{"formula": "CuNiTe", "sg": "F4̄3m", "case": "pressure: 20 GPa", "xc": "DFT (r2SCAN)", "atomic volume [Å³ per atom]": 14.5}
{"formula": "Pb₂AcNaSe₂S₂", "sg": "Imm2", "xc": "optB88-vdW", "atomic volume [Å³ per atom]": 28.3}
{"formula": "V6MoRh", "sg": "Cmmm", "xc": "DFT-PBEsol", "atomic volume [Å³ per atom]": 13.2}
{"formula": "Cu₂V₂C", "sg": "R3̄m", "xc": "r2SCAN+D3(BJ)-ATM", "atomic volume [Å³ per atom]": 11.4}
{"formula": "Hg2MgSeTe2", "sg": "Imm2", "case": "at 3 GPa", "xc": "OFR2", "atomic volume [Å³ per atom]": 29.9}
{"formula": "TiTaN2", "sg": "Pmmn", "xc": "DFT (r2SCAN)", "atomic volume [Å³ per atom]": 10.1}
{"formula": "Heusler InPd₂Mn", "case": "under biaxial strain of +0.75% in the (001) plane", "xc": "DFT (r2SCAN)", "atomic volume [Å³ per atom]": 16.2}
{"formula": "In₂SrSe₄", "sg": "I422", "xc": "DFT-PBEsol", "atomic volume [Å³ per atom]": 28.3}
{"formula": "Zr3PbO8", "sg": "C222", "xc": "SevenNet-l3i5 (machine-learned potential)", "atomic volume [Å³ per atom]": 15.2}
{"formula": "SnAlNaTeSe₃", "sg": "P1", "xc": "DFT-PBEsol", "atomic volume [Å³ per atom]": 30.5}
{"formula": "Ga₂Li₂ScCa", "sg": "P3̄m1", "case": "under biaxial strain of +3% in the (0001) plane", "xc": "hybrid DFT (HSE06)", "atomic volume [Å³ per atom]": 22.1}
{"formula": "MgAl2O4 spinel", "sg": "Fd-3m", "case": "-3% biaxial strain in the (110) plane", "measured": "unstrained MgAl2O4 (Fd-3m): volume 9.45 Å³/atom (diffraction)", "xc": "DFT (r2SCAN)", "atomic volume [Å³ per atom]": 9.0}
{"formula": "Mn2RhB2", "sg": "Cmmm", "xc": "r2SCAN+rVV10", "atomic volume [Å³ per atom]": 9.9}
{"formula": "Co₂Ca₂BSi", "sg": "C2/m", "xc": "DFT-PBEsol", "atomic volume [Å³ per atom]": 17.4}
{"formula": "In₃P₂As", "sg": "Cm", "xc": "PET-MAD-S 1.6+D3(BJ) (machine-learned potential)", "atomic volume [Å³ per atom]": 26.2}
{"formula": "Rb2CaThTe4", "sg": "P2/m", "xc": "DFT (r2SCAN)", "atomic volume [Å³ per atom]": 39.7}
{"formula": "Ni₂LaCaAs₂", "sg": "P3̄m1", "xc": "PET-OMat-S (machine-learned potential)", "atomic volume [Å³ per atom]": 20.1}
{"formula": "CuZn₂", "sg": "P4/nmm", "case": "under biaxial strain of -2.4% in the (001) plane", "xc": "HISS", "atomic volume [Å³ per atom]": 13.4}
{"formula": "PtRh", "sg": "Pm3̄m", "xc": "SCAN", "atomic volume [Å³ per atom]": 14.5}
{"formula": "Cd₂MgTe₃", "sg": "Cc", "xc": "DFT-PBEsol", "atomic volume [Å³ per atom]": 33.9}
{"formula": "AlScGe", "sg": "Cmcm", "xc": "rSCAN", "atomic volume [Å³ per atom]": 17.9}
{"formula": "Ca2MgSe3", "sg": "P-3m1", "xc": "SCAN+rVV10", "atomic volume [Å³ per atom]": 24.0}
{"formula": "Zr5TaAl3C3", "sg": "Cm", "xc": "DFT (r2SCAN)", "atomic volume [Å³ per atom]": 16.7}
{"formula": "ZnTi₆Te₂", "sg": "P6̄2m", "xc": "PET-OMAD-S (machine-learned potential)", "atomic volume [Å³ per atom]": 17.4}
{"formula": "SnAlV₃Nb₃", "sg": "R3", "xc": "OFR2", "atomic volume [Å³ per atom]": 16.1}
{"formula": "In₄K", "sg": "I4/mmm", "xc": "hybrid DFT (HSE06)", "atomic volume [Å³ per atom]": 30.3}
{"formula": "NiMnO₂", "sg": "Cmmm", "case": "pressure: 4 GPa", "xc": "DFT-PBEsol", "atomic volume [Å³ per atom]": 9.2}
{"formula": "Be2CdZnS4", "sg": "P3m1", "xc": "r2SCAN+D3(BJ)-ATM", "atomic volume [Å³ per atom]": 18.0}
{"formula": "Ti3SnC", "sg": "Pm-3m", "xc": "SG4", "atomic volume [Å³ per atom]": 14.8}
{"formula": "La₂S₂Te", "sg": "P3̄m1", "xc": "DFT-PBEsol", "atomic volume [Å³ per atom]": 29.1}
{"formula": "scheelite-type lutetium orthovanadate", "sg": "I4₁/a", "measured": "LuVO4 (I41/amd): volume 12.80 Å³/atom (298 K, diffraction)", "xc": "PBEsol+U", "atomic volume [Å³ per atom]": 11.3}
{"formula": "CaK₂Cl₄", "sg": "C2/m", "case": "under biaxial strain of +2% in the (010) plane", "xc": "DFT-PBEsol", "atomic volume [Å³ per atom]": 29.1}